Simulation summary

Within DFT-PBEsol, PbNa$_2$ClF$_6$ (space group Fm-3m) is found to have a mean density of states in a window of roughly ±0.2 eV centred on E$_F$ of 0.770 states/eV per atom.

Co$_5$Ge$_2$Si$_3$ (space group P4/mmm) was studied in DFT-r2SCAN, where its mean density of states in a window of roughly ±0.2 eV centred on E$_F$ equals 0.287 states/eV per atom, its spin polarization near the Fermi level equals -9.20 % and its maximum site-projected spin moment equals 0.928 μB.

PtGe3SeSTe2 (space group Pm) was studied in RPBE, where its mean density of states in a window of roughly ±0.2 eV centred on E$_F$ equals 0.359 states/eV per atom.

Zn$_2$PbGe$_2$ (space group I4/mmm) was studied in DFT-PBEsol, where its mean density of states in a window of roughly ±0.2 eV centred on E$_F$ equals 0.296 states/eV per atom.

Co$_6$NbTi (space group P4/mmm) was studied in DFT-PBEsol, where its mean density of states in a window of roughly ±0.2 eV centred on E$_F$ equals 1.127 states/eV per atom.

Within DFT-r2SCAN, MoIrGe2 (space group P21) is found to have a mean density of states in a window of roughly ±0.2 eV centred on E$_F$ of 0.604 states/eV per atom.

Co2RuAl (space group Fm-3m) (on the lattice of Co2FeAl) was studied in DFT-PBE, where its mean density of states in a window of roughly ±0.2 eV centred on E$_F$ equals 0.730 states/eV per atom, its ⟨v$_F$⟩ equals 3.081 10⁵ m/s, its spin polarization near the Fermi level equals -19.22 % and its maximum site-projected spin moment equals 1.452 μB.

theta-TaN (space group P-6m2) was studied in LDA (VWN), where its mean density of states in a window of roughly ±0.2 eV centred on E$_F$ equals 0.038 states/eV per atom.

Within rSCAN, L10 NiZn (space group P4/mmm) (-2.4% biaxial strain in the (001) plane, other dimensions held) is found to have a mean density of states in a window of roughly ±0.2 eV centred on E$_F$ of 0.278 states/eV per atom and a ⟨v$_F$⟩ of 8.136 10⁵ m/s.

Within DFT (LDA), Al2B2N3Sb (space group Amm2) (at 6 GPa) is found to have a mean density of states in a window of roughly ±0.2 eV centred on E$_F$ of 0.167 states/eV per atom.

WNi2Al (space group Fm-3m) (on the lattice of TiNi2Al) was studied in WC, where its mean density of states in a window of roughly ±0.2 eV centred on E$_F$ equals 0.639 states/eV per atom, its ⟨v$_F$⟩ equals 4.046 10⁵ m/s and its maximum site-projected spin moment equals 0.000 μB.

Nb$_5$C$_2$N$_3$ (space group R-3m) ((0001) in-plane biaxial strain of +2.4%, no out-of-plane cell relaxation) was studied in DFT-PBEsol, where its mean density of states in a window of roughly ±0.2 eV centred on E$_F$ equals 0.456 states/eV per atom, its energy difference ΔE with respect to the unstrained lattice equals 26.18 meV atom⁻¹ and its average of the two in-plane principal stresses (tension taken as positive) equals 15.75 GPa.

Within DFT-PBE, CoHfSi$_4$ (space group Amm2) is found to have a mean density of states in a window of roughly ±0.2 eV centred on E$_F$ of 0.527 states/eV per atom.

Within r2SCAN+rVV10, cubic CoLaO$_3$ (space group Pm-3m) (5 GPa) is found to have a mean density of states in a window of roughly ±0.2 eV centred on E$_F$ of 0.804 states/eV per atom and a spin polarization near the Fermi level of -80.76 %.

MnP-type PtSi was studied in DFT-PBE, where its mean density of states in a window of roughly ±0.2 eV centred on E$_F$ equals 0.235 states/eV per atom, its VRH shear modulus G equals 67.67 GPa and its Hill-averaged Young's modulus equals 179.6 GPa.

Co$_3$Rh$_3$W$_2$ (space group Amm2) was studied in DFT-PBEsol, where its mean density of states in a window of roughly ±0.2 eV centred on E$_F$ equals 0.666 states/eV per atom, its spin polarization near the Fermi level equals -7.66 % and its maximum site-projected spin moment equals 0.573 μB.

HgVSc (space group I4mm) was studied in DFT-PBEsol (remark: not the ground state), where its mean density of states in a window of roughly ±0.2 eV centred on E$_F$ equals 0.942 states/eV per atom, its ⟨v$_F$⟩ equals 2.426 10⁵ m/s, its spin polarization near the Fermi level equals 22.95 % and its maximum site-projected spin moment equals 0.604 μB.

Within DFT-PBEsol, WVC$_2$ (space group R-3m) is found to have a mean density of states in a window of roughly ±0.2 eV centred on E$_F$ of 0.517 states/eV per atom and a ⟨v$_F$⟩ of 5.704 10⁵ m/s.

TaNbP2 (space group Cm) was studied in DFT-PBE, where its mean density of states in a window of roughly ±0.2 eV centred on E$_F$ equals 0.180 states/eV per atom.

Within DFT-PBEsol, Co$_2$IrTa (space group P4/mmm) is found to have a mean density of states in a window of roughly ±0.2 eV centred on E$_F$ of 0.793 states/eV per atom, a ⟨v$_F$⟩ of 3.166 10⁵ m/s, a VRH shear modulus G of 166.5 GPa, a Hill-averaged Young's modulus of 421.0 GPa, a single-crystal elastic constant C11 of 463.5 GPa and a single-crystal elastic constant C12 of 253.3 GPa.

Within DFT-PBE, AlCo$_2$Ti (space group P4/mmm) is found to have a mean density of states in a window of roughly ±0.2 eV centred on E$_F$ of 0.535 states/eV per atom, a ⟨v$_F$⟩ of 3.101 10⁵ m/s, a spin polarization near the Fermi level of 49.65 % and a maximum site-projected spin moment of 0.630 μB. When AlCo2Ti (Fm-3m) is measured, the ordered moment is 0.35 μB (for Co).

Hg2CuP (space group Cmcm) was studied in PBEsol+D3(BJ) (remark: doubtful), where its mean density of states in a window of roughly ±0.2 eV centred on E$_F$ equals 0.343 states/eV per atom.

Within DFT-PBE, TiPbO$_2$Te (space group I4mm) is found to have a mean density of states in a window of roughly ±0.2 eV centred on E$_F$ of 0.276 states/eV per atom.

PtGe (space group P2$_1$3) was studied in DFT-PBEsol, where its mean density of states in a window of roughly ±0.2 eV centred on E$_F$ equals 0.302 states/eV per atom.

Within DFT (LDA), Pt6Ge2Si (space group P-62m) (+2% uniaxial strain along [1-100], other dimensions held) is found to have a mean density of states in a window of roughly ±0.2 eV centred on E$_F$ of 0.211 states/eV per atom, an energy difference ΔE with respect to the unstrained lattice of 4.886 meV atom⁻¹ and a uniaxial stress (+ tensile, − compressive) of 5.284 GPa.

Within DFT-PBE, VPdGeSi (space group Pm) is found to have a mean density of states in a window of roughly ±0.2 eV centred on E$_F$ of 0.556 states/eV per atom.

Within WC, GaAgPtLi (space group F-43m) is found to have a mean density of states in a window of roughly ±0.2 eV centred on E$_F$ of 0.323 states/eV per atom and a ⟨v$_F$⟩ of 9.951 10⁵ m/s.

Al$_4$NiPt$_3$ (space group R3) (uniaxial [11-20] strain of +3%) was studied in DFT-PBE, where its mean density of states in a window of roughly ±0.2 eV centred on E$_F$ equals 0.214 states/eV per atom, its energy difference ΔE with respect to the unstrained lattice equals 7.223 meV atom⁻¹ and its uniaxial stress (+ tensile, − compressive) equals 5.374 GPa.

Within DFT (LDA), AgF6TiTl2 (space group Fm-3m) (remark: doubtful) is found to have a mean density of states in a window of roughly ±0.2 eV centred on E$_F$ of 0.687 states/eV per atom.

Within DFT-PBEsol, CuRuNb$_2$ (space group P4mm) is found to have a mean density of states in a window of roughly ±0.2 eV centred on E$_F$ of 0.671 states/eV per atom, a ⟨v$_F$⟩ of 3.457 10⁵ m/s, a direction-averaged ω$_p$ of 4.355 eV, an ω$_p$ (basal plane) of 4.481 eV, a c-axis Drude plasma frequency of 4.091 eV and a direction-averaged ρλ of 12.38 10⁻¹⁶ Ω m².

Within DFT (LDA), InPdAu$_2$ (space group P4/mmm) (biaxially strained by -3% in the (001) plane) is found to have a mean density of states in a window of roughly ±0.2 eV centred on E$_F$ of 0.395 states/eV per atom, a ⟨v$_F$⟩ of 7.538 10⁵ m/s, an energy difference ΔE with respect to the unstrained lattice of 6.816 meV atom⁻¹ and an average of the two in-plane principal stresses (tension taken as positive) of -2.642 GPa.

Within WC, Ni$_2$LaAs$_2$ (space group P4/nmm) (biaxially strained by -3.6% in the (001) plane) is found to have a mean density of states in a window of roughly ±0.2 eV centred on E$_F$ of 0.505 states/eV per atom.